Relaxed structures from a DFT study of interstitial Co in Sc2O3 (Ia-3)

They can include metastable forms and reference structures, such as a clean host or a free molecule. Learned potentials proposed many of the starting structures, and made any amorphous part.

A periodic cell (CoO48Sc32, net moment 1 μB), relaxed in DD-RSH-CAM:
81
Lattice="0 0 -9.8336 0 9.8336 0 9.8336 0 0" pbc="T T T"
Sc 0.001 0.047 -9.831
Sc 4.908 0.053 -9.824
Sc 2.468 2.856 -9.822
Sc 9.817 4.948 -9.817
Sc 4.912 4.954 -9.814
Sc 2.454 7.775 -9.824
O 3.526 1.34 -8.868
O 1.37 6.255 -8.888
O 8.463 8.565 -8.9
O 6.344 3.635 -8.829
O 8.904 1.446 -8.557
O 6.263 0.947 -8.531
O 0.966 3.581 -8.529
O 3.618 4.048 -8.453
O 5.845 6.357 -8.528
O 3.967 8.498 -8.53
O 8.524 5.909 -8.44
O 1.289 8.938 -8.444
Sc 0.004 7.404 -7.728
Sc 4.887 2.499 -7.641
Sc 2.81 0.036 -7.365
Co 7.426 2.403 -7.412
Sc 2.116 4.978 -7.37
Sc 7.719 9.768 -7.358
Sc 6.973 5.049 -7.337
Sc 0.124 2.478 -7.008
Sc 4.884 7.431 -7.002
O 1.322 0.967 -6.276
O 8.489 3.958 -6.341
O 3.59 5.94 -6.275
O 6.205 8.911 -6.3
O 3.937 1.432 -6.184
O 5.693 3.768 -6.185
O 0.921 6.329 -6.209
O 8.886 8.457 -6.198
O 8.519 1.317 -5.885
O 1.39 3.669 -5.848
O 6.277 6.306 -5.823
O 3.529 8.596 -5.848
Sc 9.832 0.038 -4.909
Sc 4.937 0.077 -4.937
Sc 2.463 2.15 -4.88
Sc 7.271 2.84 -4.905
Sc 9.81 4.944 -4.912
Sc 4.888 5.015 -4.865
Sc 2.433 7.078 -4.906
Sc 7.364 7.771 -4.89
O 8.438 6.247 -3.972
O 1.369 8.58 -3.96
O 6.289 1.335 -3.939
O 3.5 3.685 -3.933
O 0.939 1.421 -3.616
O 8.887 3.581 -3.628
O 3.917 6.389 -3.582
O 5.85 8.498 -3.615
O 3.616 0.991 -3.524
O 6.181 4.022 -3.498
O 1.265 5.892 -3.533
O 8.532 8.928 -3.526
Sc 4.885 2.511 -2.797
Sc 9.825 7.413 -2.803
Sc 2.103 0.041 -2.451
Sc 7.005 0.023 -2.465
Sc 7.72 4.957 -2.464
Sc 2.788 4.974 -2.434
Sc 0.007 2.512 -2.123
Sc 4.905 7.427 -2.087
O 8.542 0.978 -1.412
O 1.286 4.021 -1.366
O 6.208 5.902 -1.37
O 3.611 8.933 -1.371
O 5.835 1.42 -1.317
O 3.973 3.582 -1.273
O 8.886 6.333 -1.289
O 0.938 8.492 -1.288
O 8.446 3.664 -0.965
O 1.382 1.34 -0.942
O 3.538 6.254 -0.911
O 6.293 8.579 -0.937
Sc 7.364 2.128 -0.127
Sc 7.371 7.061 -0.007

A periodic cell (CoO48Sc32, charge -2, net moment 1 μB), relaxed in DD-RSH-CAM with forces of up to 0.12 eV/Å left:
81
Lattice="0 0 -9.8336 0 9.8336 0 9.8336 0 0" pbc="T T T"
Sc 7.396 2.089 -9.811
Sc 4.884 4.878 -9.827
Sc 9.824 4.947 -9.816
Sc 7.366 6.997 -9.825
Sc 2.37 2.718 -9.718
O 3.651 1.294 -8.954
O 8.391 8.51 -8.962
O 6.294 3.615 -8.889
O 1.397 6.205 -8.902
O 1.321 8.796 -8.718
O 8.905 1.411 -8.553
O 4.011 8.425 -8.556
O 6.237 0.934 -8.458
O 0.881 3.628 -8.502
O 8.508 5.843 -8.457
O 5.833 6.276 -8.53
O 3.596 3.946 -8.426
Sc 4.939 2.443 -7.737
Sc 0.02 7.475 -7.688
Co 0.575 0.258 -7.593
Sc 2.928 0.015 -7.396
Sc 7.003 4.933 -7.372
Sc 2.083 4.951 -7.375
Sc 7.765 9.794 -7.354
Sc 9.828 2.556 -6.97
Sc 4.906 7.385 -7.012
O 8.503 4.023 -6.263
O 3.603 5.87 -6.301
O 6.162 8.888 -6.287
O 3.995 1.41 -6.208
O 5.845 3.543 -6.206
O 0.923 6.285 -6.203
O 1.282 1.126 -6.093
O 8.704 8.243 -6.141
O 8.374 1.318 -5.814
O 1.379 3.698 -5.818
O 6.252 6.193 -5.844
O 3.574 8.537 -5.819
Sc 2.42 7.059 -4.956
Sc 9.819 9.762 -5.022
Sc 4.915 0.014 -4.923
Sc 2.439 2.141 -4.861
Sc 7.358 2.813 -4.907
Sc 4.883 4.918 -4.911
Sc 9.813 4.949 -4.905
Sc 7.303 7.688 -4.878
O 6.277 1.307 -3.952
O 1.365 8.53 -3.986
O 3.526 3.642 -3.938
O 8.401 6.182 -3.943
O 0.939 1.385 -3.577
O 8.877 3.535 -3.611
O 3.956 6.297 -3.622
O 5.805 8.471 -3.602
O 3.617 0.961 -3.524
O 6.186 3.975 -3.516
O 1.275 5.861 -3.525
O 8.502 8.863 -3.514
Sc 4.902 2.459 -2.777
Sc 9.802 7.375 -2.837
Sc 2.087 0 -2.498
Sc 7.006 9.829 -2.475
Sc 2.787 4.899 -2.436
Sc 7.712 4.899 -2.437
Sc 0.002 2.457 -2.114
Sc 4.905 7.361 -2.112
O 8.515 0.959 -1.425
O 1.282 3.958 -1.353
O 6.188 5.831 -1.377
O 0.942 8.42 -1.396
O 3.625 8.872 -1.407
O 5.869 1.378 -1.293
O 3.954 3.513 -1.272
O 8.873 6.301 -1.299
O 1.371 1.271 -0.984
O 3.536 6.176 -0.959
O 6.297 8.513 -0.972
O 8.437 3.624 -0.934
Sc 2.463 7.703 -0.06
Sc 9.8 9.782 -0.125
Sc 4.952 9.816 -0.007

A periodic cell (CoO48Sc32, charge +2, net moment 1 μB), relaxed in DD-RSH-CAM with forces of up to 0.11 eV/Å left:
81
Lattice="0 0 -9.8336 0 9.8336 0 9.8336 0 0" pbc="T T T"
O 3.542 1.289 -8.904
O 6.29 3.615 -8.921
O 1.4 6.206 -8.893
O 8.334 8.512 -8.774
O 8.903 1.398 -8.551
O 5.908 6.356 -8.567
O 3.946 8.44 -8.553
O 6.215 0.968 -8.456
O 0.954 3.539 -8.539
O 3.633 3.978 -8.469
O 1.291 8.909 -8.475
O 8.496 5.979 -8.316
Sc 4.899 2.446 -7.744
Sc 0.162 7.389 -7.713
Sc 2.81 0.017 -7.388
Sc 7.739 0.153 -7.376
Sc 7.029 4.751 -7.388
Sc 2.125 4.887 -7.376
Co 7.385 7.369 -7.382
Sc 4.774 7.348 -7.05
Sc 0.037 2.46 -7.019
O 6.273 8.759 -6.448
O 1.302 0.927 -6.296
O 8.553 3.937 -6.309
O 3.645 5.829 -6.29
O 3.982 1.366 -6.225
O 5.866 3.506 -6.213
O 0.99 6.298 -6.21
O 8.862 8.384 -6.198
O 6.436 6.226 -5.99
O 1.394 3.616 -5.86
O 3.536 8.533 -5.871
O 8.48 1.289 -5.843
Sc 4.899 0.009 -4.919
Sc 2.465 2.098 -4.92
Sc 7.394 2.794 -4.901
Sc 0.011 4.912 -4.924
Sc 4.92 4.876 -4.912
Sc 2.469 7.011 -4.893
Sc 0.021 9.818 -4.909
Sc 7.399 7.717 -4.769
O 6.301 1.279 -3.998
O 3.563 3.616 -3.992
O 1.397 8.527 -3.968
O 8.46 6.2 -3.944
O 3.64 0.925 -3.561
O 0.952 1.369 -3.627
O 8.906 3.53 -3.626
O 4 6.279 -3.639
O 5.855 8.458 -3.65
O 6.227 3.961 -3.546
O 1.308 5.847 -3.537
O 8.554 8.88 -3.506
Sc 4.924 2.45 -2.816
Sc 0.037 7.364 -2.799
Sc 2.115 0.001 -2.469
Sc 7.026 0.023 -2.463
Sc 2.819 4.904 -2.462
Sc 7.743 4.882 -2.466
Sc 0.011 2.454 -2.114
Sc 4.898 7.375 -2.131
O 8.542 0.944 -1.384
O 1.295 3.98 -1.369
O 6.214 5.859 -1.425
O 3.627 8.892 -1.394
O 5.862 1.375 -1.303
O 3.984 3.538 -1.304
O 8.915 6.28 -1.28
O 0.936 8.459 -1.29
O 3.539 6.21 -0.963
O 6.31 8.537 -0.986
O 1.374 1.289 -0.938
O 8.468 3.625 -0.932
Sc 7.371 7.021 -0.161
Sc 0.016 0.029 -0.02
Sc 7.376 2.11 -0.029
Sc 2.47 2.807 -0.01
Sc 0.036 4.896 -0.01
Sc 4.916 4.921 -0.02
Sc 2.469 7.727 -0.038
Sc 4.924 9.825 -0.007

A periodic cell (CoO48Sc32, charge +2, net moment 3 μB), relaxed in DD-RSH-CAM:
81
Lattice="0 0 -9.8336 0 9.8336 0 9.8336 0 0" pbc="T T T"
O 3.542 1.292 -8.906
O 6.292 3.624 -8.919
O 1.419 6.205 -8.892
O 8.367 8.524 -8.811
O 3.951 8.443 -8.552
O 6.215 0.97 -8.455
O 8.893 1.406 -8.548
O 0.959 3.534 -8.536
O 3.641 3.986 -8.466
O 5.955 6.384 -8.537
O 1.297 8.906 -8.475
O 8.538 5.94 -8.366
Sc 4.895 2.45 -7.744
Sc 0.177 7.376 -7.728
Sc 2.808 0.022 -7.392
Sc 7.729 0.161 -7.375
Sc 7.041 4.744 -7.389
Sc 2.128 4.883 -7.372
Co 7.385 7.369 -7.382
Sc 0.041 2.454 -7.021
Sc 4.759 7.362 -7.036
O 6.231 8.798 -6.398
O 1.295 0.919 -6.298
O 8.554 3.935 -6.308
O 3.639 5.832 -6.289
O 3.976 1.37 -6.228
O 5.875 3.499 -6.216
O 0.984 6.295 -6.212
O 8.814 8.354 -6.227
O 6.402 6.214 -5.953
O 1.393 3.612 -5.858
O 3.517 8.533 -5.872
O 8.477 1.281 -5.844
Sc 4.904 0.006 -4.929
Sc 2.465 2.094 -4.92
Sc 7.394 2.791 -4.896
Sc 0.012 4.907 -4.92
Sc 4.932 4.887 -4.913
Sc 2.465 7.007 -4.891
Sc 0.018 9.817 -4.908
Sc 7.374 7.712 -4.754
O 6.301 1.279 -3.997
O 3.559 3.616 -3.991
O 1.385 8.523 -3.975
O 8.457 6.197 -3.947
O 3.632 0.925 -3.557
O 0.945 1.363 -3.628
O 8.909 3.525 -3.626
O 4.001 6.284 -3.637
O 5.848 8.462 -3.636
O 6.23 3.961 -3.545
O 1.308 5.845 -3.54
O 8.549 8.879 -3.515
Sc 4.923 2.453 -2.822
Sc 0.036 7.359 -2.806
Sc 7.024 0.027 -2.462
Sc 2.828 4.907 -2.464
Sc 7.745 4.878 -2.468
Sc 2.109 9.831 -2.466
Sc 0.013 2.452 -2.108
Sc 4.9 7.378 -2.126
O 8.54 0.944 -1.385
O 1.304 3.979 -1.374
O 6.221 5.859 -1.415
O 3.629 8.893 -1.39
O 5.86 1.379 -1.305
O 3.99 3.541 -1.302
O 8.922 6.277 -1.294
O 0.934 8.454 -1.294
O 3.55 6.216 -0.955
O 6.311 8.541 -0.983
O 1.377 1.288 -0.939
O 8.469 3.625 -0.933
Sc 7.395 7.026 -0.176
Sc 0.004 0.017 -0.016
Sc 7.375 2.114 -0.034
Sc 2.471 2.81 -0.01
Sc 0.032 4.898 -0.002
Sc 4.918 4.921 -0.023
Sc 2.47 7.732 -0.04
Sc 4.923 9.832 -0.01

A periodic cell (CoO48Sc32, charge +5, net moment 4 μB), relaxed in DD-RSH-CAM with forces of up to 0.14 eV/Å left:
81
Lattice="0 0 -9.8336 0 9.8336 0 9.8336 0 0" pbc="T T T"
Sc 7.315 7.004 -9.826
O 3.342 1.283 -8.87
O 6.252 3.627 -8.89
O 1.372 6.248 -8.852
O 8.4 8.488 -8.856
Co 1.265 1.222 -8.685
O 9.069 1.359 -8.59
O 1.01 3.199 -8.567
O 3.526 3.979 -8.514
O 8.548 5.801 -8.463
O 5.86 6.295 -8.533
O 3.955 8.421 -8.537
O 6.212 0.977 -8.449
O 1.218 9.062 -8.399
Sc 4.906 2.486 -7.697
Sc 9.736 7.267 -7.655
Sc 6.993 4.91 -7.372
Sc 2.188 5.035 -7.297
Sc 7.707 9.803 -7.343
Sc 3.066 9.723 -7.243
Sc 4.98 7.348 -7.003
O 1.288 0.908 -6.787
Sc 9.64 2.54 -6.842
O 3.639 5.874 -6.292
O 6.223 8.897 -6.298
O 3.985 1.355 -6.181
O 5.831 3.532 -6.216
O 8.485 4.023 -6.242
O 0.957 6.302 -6.182
O 8.893 8.446 -6.188
O 1.352 3.584 -5.955
O 6.315 6.207 -5.861
O 8.457 1.292 -5.832
O 3.611 8.502 -5.785
Sc 2.532 2.167 -4.884
Sc 7.325 2.828 -4.873
Sc 4.94 4.933 -4.913
Sc 9.832 4.943 -4.874
Sc 2.479 7.037 -4.88
Sc 7.371 7.706 -4.904
Sc 4.966 9.829 -4.866
Sc 9.766 9.779 -4.843
O 6.305 1.302 -3.966
O 3.53 3.634 -4.004
O 8.465 6.213 -3.962
O 1.392 8.556 -3.967
O 0.979 1.385 -3.643
O 8.895 3.54 -3.612
O 3.987 6.306 -3.63
O 5.887 8.452 -3.619
O 3.628 0.963 -3.514
O 6.217 3.99 -3.545
O 1.304 5.865 -3.528
O 8.559 8.895 -3.502
Sc 4.955 2.466 -2.84
Sc 0.009 7.345 -2.834
Sc 6.981 0.013 -2.488
Sc 7.708 4.931 -2.476
Sc 2.836 4.963 -2.519
Sc 2.145 9.796 -2.505
Sc 9.803 2.514 -2.125
Sc 4.95 7.377 -2.141
O 8.476 0.995 -1.449
O 4.086 3.617 -1.379
O 1.341 3.966 -1.368
O 6.219 5.878 -1.385
O 3.638 8.883 -1.392
O 5.821 1.399 -1.28
O 8.886 6.346 -1.292
O 0.96 8.427 -1.259
O 3.547 6.212 -0.965
O 8.482 3.661 -0.922
O 6.317 8.562 -0.936
O 1.288 1.268 -0.702
Sc 9.477 9.598 -0.282
Sc 2.69 2.936 -0.219
Sc 9.81 5.049 -0.115
Sc 2.561 7.646 -0.075
Sc 7.315 2.165 -0.029
Sc 4.964 4.967 -0.018
Sc 4.949 9.81 -0.027

A periodic cell (CoO48Sc32, charge +5, net moment 6 μB), relaxed in DD-RSH-CAM with forces of up to 0.11 eV/Å left:
81
Lattice="0 0 -9.8336 0 9.8336 0 9.8336 0 0" pbc="T T T"
Sc 7.323 6.998 -9.825
O 3.32 1.272 -8.88
O 6.266 3.63 -8.882
O 1.38 6.218 -8.851
O 8.402 8.485 -8.85
Co 1.274 1.132 -8.759
O 9.096 1.328 -8.601
O 1.011 3.148 -8.581
O 3.55 3.969 -8.513
O 8.562 5.819 -8.456
O 5.872 6.297 -8.527
O 4.008 8.424 -8.531
O 6.214 0.981 -8.441
O 1.281 9.078 -8.443
Sc 4.909 2.494 -7.691
Sc 9.788 7.315 -7.67
Sc 6.998 4.924 -7.376
Sc 2.196 5.015 -7.312
Sc 3.058 9.672 -7.276
Sc 7.702 9.796 -7.338
Sc 4.986 7.341 -6.996
Sc 9.599 2.562 -6.906
O 1.295 0.963 -6.728
O 3.642 5.859 -6.291
O 6.227 8.897 -6.287
O 3.925 1.356 -6.191
O 5.823 3.531 -6.209
O 8.481 4.03 -6.247
O 0.959 6.277 -6.19
O 8.905 8.46 -6.18
O 1.361 3.512 -6.003
O 8.46 1.297 -5.854
O 6.316 6.21 -5.852
O 3.609 8.493 -5.793
Sc 7.327 2.83 -4.876
Sc 4.947 4.944 -4.898
Sc 9.814 4.944 -4.877
Sc 2.474 7.027 -4.888
Sc 7.366 7.705 -4.896
Sc 4.953 9.829 -4.866
Sc 2.547 2.184 -4.823
Sc 9.738 9.788 -4.796
O 6.303 1.304 -3.971
O 3.533 3.654 -3.986
O 8.465 6.206 -3.97
O 1.381 8.559 -3.992
O 0.974 1.384 -3.643
O 8.895 3.54 -3.612
O 3.979 6.321 -3.62
O 5.87 8.458 -3.616
O 3.638 0.973 -3.503
O 6.222 3.987 -3.539
O 1.301 5.856 -3.537
O 8.542 8.889 -3.487
Sc 4.963 2.477 -2.823
Sc 0.014 7.338 -2.847
Sc 6.967 0.011 -2.48
Sc 7.705 4.934 -2.468
Sc 2.837 4.989 -2.491
Sc 2.141 9.801 -2.495
Sc 9.805 2.507 -2.118
Sc 4.929 7.389 -2.117
O 8.477 0.982 -1.441
O 4.087 3.633 -1.37
O 1.337 3.976 -1.361
O 6.214 5.883 -1.38
O 3.623 8.906 -1.372
O 5.827 1.407 -1.277
O 8.89 6.342 -1.295
O 0.948 8.418 -1.315
O 8.482 3.652 -0.923
O 3.533 6.24 -0.939
O 6.317 8.567 -0.927
O 1.308 1.277 -0.784
Sc 9.49 9.558 -0.29
Sc 2.686 2.941 -0.218
Sc 9.805 5.046 -0.103
Sc 7.315 2.16 -0.032
Sc 4.954 4.98 -0.009
Sc 2.504 7.713 -0.028
Sc 4.945 9.815 -0.025

A periodic cell (CoO48Sc32, charge +5, net moment 6 μB), relaxed in HSE06 with forces of up to 0.12 eV/Å left:
81
Lattice="0 0 -9.8336 0 9.8336 0 9.8336 0 0" pbc="T T T"
Sc 7.328 7 -9.824
O 3.348 1.273 -8.885
O 6.26 3.633 -8.889
O 1.384 6.221 -8.851
O 8.398 8.497 -8.849
Co 1.277 1.175 -8.739
O 9.082 1.366 -8.604
O 1.017 3.178 -8.584
O 3.539 3.968 -8.506
O 5.864 6.305 -8.533
O 3.994 8.415 -8.534
O 6.215 0.979 -8.439
O 8.563 5.814 -8.449
O 1.262 9.094 -8.411
Sc 4.909 2.483 -7.696
Sc 9.777 7.309 -7.668
Sc 6.992 4.926 -7.376
Sc 2.179 5.006 -7.312
Sc 3.05 9.681 -7.27
Sc 7.698 9.797 -7.335
Sc 4.98 7.341 -6.997
Sc 9.61 2.57 -6.906
O 1.296 0.965 -6.712
O 8.482 4.039 -6.25
O 3.638 5.853 -6.303
O 6.222 8.899 -6.295
O 3.941 1.357 -6.188
O 5.823 3.522 -6.212
O 0.951 6.282 -6.185
O 8.906 8.454 -6.176
O 1.362 3.526 -5.974
O 8.451 1.299 -5.859
O 6.317 6.204 -5.851
O 3.602 8.493 -5.788
Sc 7.327 2.831 -4.877
Sc 4.944 4.938 -4.902
Sc 9.812 4.943 -4.874
Sc 2.473 7.022 -4.887
Sc 7.368 7.703 -4.9
Sc 4.954 9.823 -4.864
Sc 2.542 2.17 -4.836
Sc 9.749 9.794 -4.814
O 6.311 1.297 -3.975
O 3.525 3.647 -3.992
O 8.459 6.205 -3.965
O 1.388 8.559 -3.993
O 0.974 1.39 -3.643
O 8.896 3.532 -3.616
O 3.986 6.321 -3.628
O 5.876 8.448 -3.619
O 3.64 0.964 -3.499
O 6.217 3.992 -3.536
O 1.295 5.854 -3.532
O 8.55 8.894 -3.49
Sc 4.964 2.474 -2.832
Sc 0.013 7.341 -2.839
Sc 6.975 0.009 -2.48
Sc 7.706 4.93 -2.465
Sc 2.836 4.985 -2.5
Sc 2.141 9.793 -2.501
Sc 9.801 2.506 -2.125
Sc 4.93 7.389 -2.122
O 8.488 0.98 -1.443
O 4.091 3.629 -1.372
O 1.334 3.968 -1.382
O 6.211 5.882 -1.387
O 3.63 8.904 -1.379
O 5.824 1.409 -1.276
O 8.896 6.341 -1.287
O 0.954 8.415 -1.297
O 8.472 3.656 -0.921
O 3.527 6.231 -0.94
O 6.323 8.566 -0.926
O 1.328 1.264 -0.779
Sc 9.506 9.575 -0.272
Sc 2.683 2.933 -0.226
Sc 9.813 5.027 -0.095
Sc 7.312 2.16 -0.037
Sc 4.957 4.983 -0.015
Sc 2.511 7.701 -0.035
Sc 4.947 9.81 -0.022

A periodic cell (CoO48Sc32, charge +3, net moment 4 μB), relaxed in HSE06 with forces of up to 0.13 eV/Å left:
81
Lattice="0 0 -9.8336 0 9.8336 0 9.8336 0 0" pbc="T T T"
O 3.537 1.294 -8.908
O 6.293 3.642 -8.931
O 1.405 6.204 -8.886
O 8.324 8.54 -8.786
O 8.9 1.421 -8.564
O 3.935 8.434 -8.574
O 6.205 0.986 -8.455
O 0.957 3.528 -8.538
O 3.64 3.996 -8.467
O 5.975 6.433 -8.54
O 1.292 8.935 -8.479
O 8.507 6.034 -8.2
Sc 4.886 2.457 -7.746
Sc 0.231 7.407 -7.687
Sc 2.813 0.027 -7.396
Sc 7.733 0.207 -7.399
Sc 7.036 4.698 -7.365
Sc 2.123 4.877 -7.368
Co 7.385 7.369 -7.382
Sc 4.705 7.331 -7.077
Sc 0.049 2.448 -7.017
O 6.263 8.704 -6.564
O 1.296 0.908 -6.297
O 8.564 3.919 -6.309
O 3.644 5.803 -6.285
O 3.979 1.377 -6.226
O 5.869 3.484 -6.2
O 1.001 6.304 -6.19
O 8.794 8.305 -6.223
O 6.446 6.198 -5.978
O 1.398 3.611 -5.855
O 3.53 8.534 -5.877
O 8.476 1.263 -5.833
Sc 4.869 0.019 -4.906
Sc 2.462 2.096 -4.92
Sc 7.4 2.785 -4.885
Sc 0.022 4.897 -4.907
Sc 4.924 4.869 -4.9
Sc 2.475 7.005 -4.879
Sc 0.03 9.828 -4.884
Sc 7.403 7.673 -4.729
O 6.296 1.272 -4.014
O 3.555 3.613 -3.991
O 1.4 8.524 -3.971
O 8.461 6.18 -3.922
O 5.843 8.451 -3.682
O 3.633 0.919 -3.556
O 0.94 1.366 -3.631
O 8.91 3.518 -3.62
O 4.009 6.28 -3.64
O 6.23 3.956 -3.528
O 1.308 5.843 -3.525
O 8.561 8.871 -3.508
Sc 4.922 2.451 -2.821
Sc 0.044 7.357 -2.791
Sc 2.107 0 -2.462
Sc 7.026 0.031 -2.482
Sc 2.828 4.905 -2.469
Sc 7.744 4.873 -2.448
Sc 0.014 2.454 -2.109
Sc 4.892 7.381 -2.139
O 8.539 0.949 -1.402
O 1.303 3.986 -1.374
O 6.208 5.867 -1.422
O 3.627 8.895 -1.406
O 5.859 1.386 -1.31
O 3.996 3.539 -1.3
O 0.926 8.458 -1.29
O 8.927 6.287 -1.248
O 3.535 6.215 -0.959
O 6.308 8.558 -1.008
O 1.381 1.291 -0.939
O 8.473 3.633 -0.916
Sc 7.366 7.066 -0.201
Sc 2.461 7.733 -0.052
Sc 0.012 0.036 -0.031
Sc 4.914 0.008 -0.023
Sc 7.369 2.119 -0.045
Sc 2.474 2.808 -0.01
Sc 0.067 4.886 -0.024
Sc 4.906 4.91 -0.046

A periodic cell (CoO48Sc32, charge +3), relaxed in HSE06:
81
Lattice="0 0 -9.8336 0 9.8336 0 9.8336 0 0" pbc="T T T"
O 3.533 1.294 -8.906
O 6.297 3.652 -8.93
O 1.408 6.195 -8.889
O 8.251 8.489 -8.718
O 8.892 1.39 -8.557
O 3.932 8.437 -8.571
O 0.957 3.523 -8.538
O 3.644 4.001 -8.47
O 6.051 6.502 -8.502
O 1.269 8.918 -8.471
O 6.197 0.99 -8.45
O 8.502 6.038 -8.242
Sc 4.892 2.465 -7.741
Sc 0.186 7.369 -7.694
Sc 2.806 0.021 -7.395
Sc 7.695 0.169 -7.379
Sc 7.074 4.736 -7.385
Sc 2.13 4.884 -7.368
Co 7.385 7.369 -7.382
Sc 4.75 7.369 -7.07
Sc 0.044 2.44 -7.023
O 6.267 8.7 -6.522
O 1.291 0.904 -6.294
O 8.572 3.914 -6.314
O 3.667 5.821 -6.292
O 8.718 8.236 -6.261
O 3.979 1.381 -6.225
O 5.877 3.515 -6.207
O 1.003 6.302 -6.192
O 6.518 6.25 -6.046
O 1.403 3.611 -5.857
O 3.528 8.543 -5.875
O 8.473 1.253 -5.834
Sc 0.03 0.012 -4.87
Sc 4.872 0.018 -4.904
Sc 2.465 2.097 -4.926
Sc 7.398 2.789 -4.895
Sc 0.016 4.902 -4.914
Sc 4.908 4.859 -4.902
Sc 2.48 7.01 -4.888
Sc 7.38 7.685 -4.744
O 6.295 1.278 -4.011
O 3.556 3.618 -3.993
O 1.396 8.528 -3.978
O 8.453 6.184 -3.928
O 5.833 8.459 -3.662
O 3.633 0.922 -3.554
O 0.94 1.364 -3.63
O 8.909 3.516 -3.624
O 4.014 6.279 -3.64
O 6.226 3.965 -3.535
O 1.31 5.845 -3.531
O 8.56 8.878 -3.525
Sc 4.927 2.449 -2.821
Sc 0.038 7.357 -2.802
Sc 7.024 0.028 -2.477
Sc 2.824 4.912 -2.469
Sc 7.745 4.877 -2.454
Sc 2.112 9.826 -2.461
Sc 0.009 2.456 -2.109
Sc 4.898 7.381 -2.128
O 8.544 0.94 -1.395
O 1.303 3.983 -1.376
O 6.209 5.86 -1.405
O 3.626 8.893 -1.4
O 5.86 1.389 -1.307
O 3.996 3.541 -1.3
O 8.936 6.279 -1.268
O 0.922 8.459 -1.29
O 3.539 6.21 -0.952
O 6.317 8.555 -1.002
O 1.38 1.287 -0.937
O 8.474 3.627 -0.919
Sc 7.389 7.053 -0.186
Sc 4.906 4.893 -0.06
Sc 0.028 0.046 -0.028
Sc 4.92 0.002 -0.016
Sc 7.372 2.115 -0.035
Sc 2.471 2.808 -0.004
Sc 0.064 4.887 -0.026
Sc 2.456 7.728 -0.042

A periodic cell (CoO48Sc32, charge -3), relaxed in HSE06:
81
Lattice="0 0 -9.8336 0 9.8336 0 9.8336 0 0" pbc="T T T"
Sc 0.009 0.1 -9.802
Sc 9.824 4.968 -9.826
Sc 7.381 7.019 -9.807
Sc 2.277 2.631 -9.603
O 3.682 1.293 -8.986
O 6.268 3.624 -8.89
O 1.407 6.197 -8.912
O 8.397 8.553 -8.903
O 1.27 8.749 -8.737
O 8.705 1.485 -8.57
O 4.007 8.375 -8.588
O 0.827 3.663 -8.505
O 8.5 5.847 -8.461
O 5.837 6.286 -8.535
O 6.18 0.903 -8.446
O 3.574 3.937 -8.413
Sc 4.92 2.447 -7.739
Sc 0.042 7.501 -7.663
Co 0.964 0.162 -7.483
Sc 2.068 4.949 -7.374
Sc 7.012 4.926 -7.377
Sc 3.044 9.811 -7.394
Sc 7.724 9.82 -7.378
Sc 9.832 2.457 -7.075
Sc 4.92 7.367 -7.01
O 8.494 4.022 -6.274
O 3.609 5.857 -6.31
O 6.153 8.909 -6.307
O 3.978 1.416 -6.184
O 5.839 3.526 -6.206
O 0.915 6.304 -6.197
O 8.657 8.268 -6.159
O 1.184 1.176 -6.031
O 8.361 1.276 -5.863
O 1.401 3.713 -5.826
O 6.259 6.188 -5.845
O 3.623 8.497 -5.769
Sc 9.828 9.721 -5.051
Sc 4.92 0.011 -4.899
Sc 2.421 2.152 -4.852
Sc 7.379 2.805 -4.929
Sc 4.882 4.909 -4.917
Sc 9.818 4.923 -4.927
Sc 2.423 7.052 -4.95
Sc 7.308 7.689 -4.872
O 6.304 1.301 -3.959
O 8.403 6.179 -3.958
O 1.373 8.529 -3.992
O 3.524 3.641 -3.949
O 0.943 1.403 -3.561
O 8.881 3.528 -3.628
O 3.971 6.293 -3.624
O 5.81 8.465 -3.601
O 3.622 0.96 -3.517
O 6.197 3.982 -3.533
O 1.275 5.85 -3.517
O 8.502 8.846 -3.507
Sc 4.903 2.463 -2.791
Sc 9.814 7.384 -2.824
Sc 2.068 -0.001 -2.489
Sc 7.038 0.001 -2.466
Sc 2.79 4.88 -2.421
Sc 7.712 4.913 -2.449
Sc 0 2.465 -2.118
Sc 4.912 7.354 -2.114
O 8.51 0.999 -1.429
O 1.276 3.962 -1.35
O 6.191 5.839 -1.377
O 0.946 8.427 -1.394
O 3.633 8.865 -1.429
O 5.839 1.36 -1.313
O 4.015 3.54 -1.305
O 8.867 6.326 -1.299
O 1.381 1.281 -1.006
O 3.527 6.176 -0.963
O 6.321 8.518 -0.971
O 8.412 3.656 -0.946
Sc 2.435 7.696 -0.093
Sc 7.334 2.125 -0.024
Sc 4.86 4.876 0
Sc 4.946 9.805 -0.029
